DFT results

According to r2SCAN shifted to the HSE06 gap, V3Cu5KO13 (P-1) has a n(0) of 2.14, a high-frequency dielectric constant of 4.60, a refractive index at 589 nm of 2.23, a long-wavelength refractive-index anisotropy of 0.131, a birefringence Δn at 589 nm of 0.139 and an Abbe number V_d of 16.

According to r2SCAN+rVV10 shifted to the HSE06 gap, NpCsSiS4 (P-1) has a n(0) of 2.14, a high-frequency dielectric constant of 4.56, a refractive index at 589 nm of 2.21, a long-wavelength refractive-index anisotropy of 0.093, a birefringence Δn at 589 nm of 0.120 and an Abbe number V_d of 18.

At the r2SCAN+rVV10 shifted to the HSE06 gap level, MgPbAg2Cl6 (R3) shows a n(0) of 1.92, a high-frequency dielectric constant of 3.70, a refractive index at 589 nm of 1.97, a long-wavelength refractive-index anisotropy of 0.026, a birefringence Δn at 589 nm of 0.029 and an Abbe number V_d of 29.

According to r2SCAN shifted to the HSE06 gap, Rb2Na2SiO4 (Pbca) has a n(0) of 1.58, a high-frequency dielectric constant of 2.49, a refractive index at 589 nm of 1.59, a long-wavelength refractive-index anisotropy of 0.005, a birefringence Δn at 589 nm of 0.006 and an Abbe number V_d of 51.

At the r2SCAN+rVV10 shifted to the HSE06 gap level, C6H6CuN2O4 (C2/c) shows a n(0) of 1.69, a high-frequency dielectric constant of 2.86, a refractive index at 589 nm of 1.72, a long-wavelength refractive-index anisotropy of 0.139, a birefringence Δn at 589 nm of 0.148 and an Abbe number V_d of 33.

According to r2SCAN+rVV10 shifted to the HSE06 gap, Ru2MgO8 (P1) has a n(0) of 3.20, a high-frequency dielectric constant of 10.2, a refractive index at 589 nm of 2.18, a long-wavelength refractive-index anisotropy of 1.570, a birefringence Δn at 589 nm of 0.454 and a direct absorption edge (α = 1 μm⁻¹) of 0.63 eV.

At the r2SCAN+rVV10 shifted to the HSE06 gap level, K4CeTb3S8 (R-3m) shows a n(0) of 2.01, a high-frequency dielectric constant of 4.04, a refractive index at 589 nm of 2.06, a long-wavelength refractive-index anisotropy of 0.090, a birefringence Δn at 589 nm of 0.103 and an Abbe number V_d of 26.

At the r2SCAN+rVV10 shifted to the HSE06 gap level, C18H32O22Y2 (P-1) shows a n(0) of 1.72, a high-frequency dielectric constant of 2.97, a refractive index at 589 nm of 1.81, a long-wavelength refractive-index anisotropy of 0.324, a birefringence Δn at 589 nm of 0.431 and an Abbe number V_d of 10.

According to r2SCAN shifted to the HSE06 gap, PZT 60/40 (R3m) has a n(0) of 2.35, a high-frequency dielectric constant of 5.54, a refractive index at 589 nm of 2.44, a long-wavelength refractive-index anisotropy of 0.060, a birefringence Δn at 589 nm of 0.073 and an Abbe number V_d of 21. Experimentally, PbZr0.6Ti0.4O3 (alloy, R3m) has a refractive index of 2.45 (film, at 800 nm, ellipsometry).

According to r2SCAN shifted to the HSE06 gap, Fe2Ba3O5Te (P4/mmm) has a n(0) of 2.44, a high-frequency dielectric constant of 5.94, a refractive index at 589 nm of 2.57, a long-wavelength refractive-index anisotropy of 0.022, a birefringence Δn at 589 nm of 0.124 and a direct absorption edge (α = 1 μm⁻¹) of 1.28 eV.

At the r2SCAN+U shifted to the HSE06 gap level, Li3Ca2MoO6 (C2/m) shows a n(0) of 2.00, a high-frequency dielectric constant of 4.02, a refractive index at 589 nm of 2.05, a long-wavelength refractive-index anisotropy of 0.094, a birefringence Δn at 589 nm of 0.070 and a direct absorption edge (α = 1 μm⁻¹) of 2.06 eV.

According to r2SCAN+rVV10 shifted to the HSE06 gap, ZnYKSe3 (Cmcm) has a n(0) of 2.32, a high-frequency dielectric constant of 5.38, a refractive index at 589 nm of 2.45, a long-wavelength refractive-index anisotropy of 0.112, a birefringence Δn at 589 nm of 0.142 and an Abbe number V_d of 13.

At the r2SCAN shifted to the HSE06 gap level, barium borophosphate (P3_121) shows a n(0) of 1.65, a high-frequency dielectric constant of 2.72, a refractive index at 589 nm of 1.66, a long-wavelength refractive-index anisotropy of 0.017, a birefringence Δn at 589 nm of 0.018 and an Abbe number V_d of 83.

According to r2SCAN shifted to the HSE06 gap, PbUO8Se2 (Pmc2_1) has a n(0) of 1.95, a high-frequency dielectric constant of 3.79, a refractive index at 589 nm of 2.00, a long-wavelength refractive-index anisotropy of 0.127, a birefringence Δn at 589 nm of 0.143 and an Abbe number V_d of 22.

According to r2SCAN+rVV10 shifted to the HSE06 gap, C9H10N4O2 (P-1) has a n(0) of 1.85, a high-frequency dielectric constant of 3.44, a refractive index at 589 nm of 1.97, a long-wavelength refractive-index anisotropy of 0.622, a birefringence Δn at 589 nm of 0.830 and a direct absorption edge (α = 1 μm⁻¹) of 3.08 eV.

At the r2SCAN shifted to the HSE06 gap level, Ag5MgSbO6 (P-31c) shows a n(0) of 2.46, a high-frequency dielectric constant of 6.03, a refractive index at 589 nm of 2.79, a long-wavelength refractive-index anisotropy of 0.011, a birefringence Δn at 589 nm of 0.004 and a direct absorption edge (α = 1 μm⁻¹) of 2.18 eV.